First-principles data

compound  symmetry  functional  volume per atom [Å³ per atom]  expt.
Pt5La  No. 191  MACE-MPA-0 (machine-learned potential)  19.1  volume = 18.42 Å³/atom (diffraction)